{"compound": "Ag-Cu-Sn compound AgCu5Sn2", "space_group": "No. 6", "system": "(001) in-plane biaxial strain of +1%", "method": "RPBE", "D(E) averaged from about 0.2 eV below to about 0.2 eV above E_F [states/eV per atom]": 0.264}
{"compound": "silver gold gallium oxide (AgAuGa2O4)", "space_group": "No. 187", "method": "MACE-MPA-0 (machine-learned potential)", "Voigt–Reuss–Hill shear modulus [GPa]": 52.06, "polycrystalline Young's modulus (Hill) [GPa]": 138.4, "elastic stiffness c11 [GPa]": 199.0, "elastic stiffness c12 [GPa]": 80.15, "elastic stiffness c13 [GPa]": 81.68, "elastic stiffness c33 [GPa]": 378.7}
{"compound": "Sn2HfSiO8", "space_group": "No. 6", "method": "GGA-PBEsol", "lattice constant a [Å]": 4.626, "b lattice parameter [Å]": 3.096, "c lattice constant [Å]": 9.346, "volumetric mass density [g/cm^3]": 7.098, "mean nearest-neighbour (NN) spacing [Å]": 1.942, "conventional unit cell angle β [degrees]": 91.22}
{"compound": "CdMg2SbCl3", "space_group": "No. 123", "method": "PET-OMAD-S (machine-learned potential)", "remark": "without LO-TO splitting", "top zone-centre optical mode [1/cm]": 293}
{"compound": "KBSe2", "space_group": "No. 8", "system": "at 5 GPa", "method": "PBE+D3", "D(E) averaged from about 0.2 eV below to about 0.2 eV above E_F [states/eV per atom]": 0.350, "average band velocity magnitude at E_F [10⁵ m/s]": 3.870}
{"compound": "Ca2GaSbO6", "space_group": "P4/mmm", "method": "HSE06", "theoretical minimum direct band gap [eV]": 3.287}
{"compound": "vanadium cobalt boride (V9CoB6)", "space_group": "No. 87", "method": "GGA-PBE", "theoretical band gap on the k-point mesh, which may exceed the true gap (0 if below 0.1 eV) [eV]": 0.00}
{"compound": "sodium palladium carbide (Na2PdC2)", "space_group": "No. 164", "system": "at 5 GPa", "method": "optB88-vdW", "theoretical minimum direct band gap [eV]": 0.891, "lab value": "Na2PdC2 (P-3m1) at ambient pressure: smallest direct gap 2.09 eV (powder, diffuse reflectance)"}
{"compound": "CdMg3S3Se", "space_group": "P3m1", "method": "LDA", "theoretical minimum direct band gap [eV]": 1.930}
{"compound": "HfZrSi3", "space_group": "Cc", "system": "-3.6% biaxial strain in the (001) plane, other dimensions held", "method": "GGA-PBE", "D(E) averaged from about 0.2 eV below to about 0.2 eV above E_F [states/eV per atom]": 0.463, "strain energy [meV atom⁻¹]": 41.39, "avg. in-plane stress (+ = tension) [GPa]": -12.30}
{"compound": "cobalt nickel silicide (CoNi4Si10)", "space_group": "No. 87", "system": "[001], [100] shear strain component = +4.5%", "method": "LDA", "D(E) averaged from about 0.4 eV below to about 0.4 eV above E_F [states/eV per atom]": 0.242, "strain energy [meV atom⁻¹]": 9.111, "shearing stress [GPa]": 4.899}
{"compound": "ZrTiS4", "space_group": "P-3m1", "system": "+2.4% biaxial strain in the (0001) plane", "method": "PBE+D3(BJ)", "wavenumber of the lowest-lying optical phonon at the Brillouin zone centre (negative if imaginary) [1/cm]": 29.99}
{"compound": "SiSn", "space_group": "No. 156", "system": "+3% biaxial (0001) strain at constant perpendicular cell length", "method": "GGA-PBEsol", "D(E) averaged from about 0.2 eV below to about 0.2 eV above E_F [states/eV per atom]": 0.139}
{"compound": "cadmium hafnium arsenide (CdHfAs2)", "space_group": "No. 160", "system": "at 1 GPa", "method": "MACE-MPA-0 (machine-learned potential)", "remark": "doubtful: it relaxed to a cell whose proportions differ from the given one's by over 8%", "atomic volume [Å³/atom]": 28.5}
{"compound": "Rb4NCl", "space_group": "No. 12", "method": "PET-OMat-S (machine-learned potential)", "remark": "doubtful: it relaxed to a cell whose proportions differ from the given one's by over 8%", "E_f [eV/atom]": -0.35}
{"compound": "rhombohedral Bi2Se3", "space_group": "R-3m", "system": "+3% biaxial strain in the (0001) plane", "method": "r2SCAN+rVV10", "theoretical minimum direct band gap [eV]": 0.223, "lab value": "unstrained Bi2Se3 (tetradymite, R-3m): band gap 0.27 eV (298 K)"}